Computed values

r2SCAN predicts that Hf3OsCu2 (P-3m1) has an atomic volume of 16.9 A^3/atom.
PBEsol gives Fe3Sn2 (R-3m) an atomic volume of 15.4 A^3/atom.
r2SCAN+U+rVV10 predicts that Na3Fe5O9 (C2/c) has an atomic volume of 12.5 A^3/atom. As measured, it has a volume of 12.59 Å³/atom (diffraction).
r2SCAN predicts that LiGe2N3 (Cmc2_1) has an atomic volume of 11.1 A^3/atom.
r2SCAN gives Hf4Sn2CN (P-3m1) an atomic volume of 16.9 A^3/atom.
r2SCAN+rVV10 predicts that Ag2HgGeSe2S2 (P1) has an atomic volume of 23.9 A^3/atom.
r2SCAN predicts that SrNi2BiSb (P2_1/m) has an atomic volume of 21.6 A^3/atom.
r2SCAN predicts that FeNiPt2 (P4/mmm) has an atomic volume of 13.5 A^3/atom.
r2SCAN gives BiNi2O4 (Fd-3m) an atomic volume of 11.9 A^3/atom.
r2SCAN predicts that WAg8Ge7Si8P24 (Cm) has an atomic volume of 20.1 A^3/atom.
r2SCAN+rVV10 gives BaPtIn6 (P4/mmm) an atomic volume of 26.0 A^3/atom.
optB86b-vdW gives ScSI (Pmmn) an atomic volume of 29.1 A^3/atom.
r2SCAN gives Sc16CrAl47 (I4/mmm) an atomic volume of 17.1 A^3/atom.
r2SCAN+rVV10 gives Sr3In7Sn4 (Immm) an atomic volume of 28.9 A^3/atom.
HSE06 predicts that Sr2NiTeO6 (P-1) has an atomic volume of 12.4 A^3/atom. Measurements on Sr2NiTeO6 (C2/m) find a volume of 12.34 Å³/atom (diffraction).
r2SCAN predicts that Sc3Ga2Ge3 (I4cm) has an atomic volume of 18.2 A^3/atom.
r2SCAN+U predicts that GaVO3 (P6_3/mmc) has an atomic volume of 10.4 A^3/atom.
r2SCAN predicts that AlV3O9 (C2/c) has an atomic volume of 14.5 A^3/atom.
r2SCAN predicts that ScTi2VC3N (Amm2) has an atomic volume of 10.1 A^3/atom.
r2SCAN+U+rVV10 gives BaNi4O8 (R-3m) an atomic volume of 13.5 A^3/atom.
HSE06 gives Ag2TiO3 (C2/m) an atomic volume of 13.3 A^3/atom. As measured, Ag2TiO3 (C2/c) has a volume of 13.18 Å³/atom (diffraction).
r2SCAN predicts that UNiB4 (I4/mmm) has an atomic volume of 10.0 A^3/atom.
r2SCAN predicts that NdB6 (Pm-3m) has an atomic volume of 10.1 A^3/atom. In the lab, it shows a volume of 10.05 Å³/atom (diffraction).
r2SCAN predicts that ScIrSb (Pnma) has an atomic volume of 19.4 A^3/atom.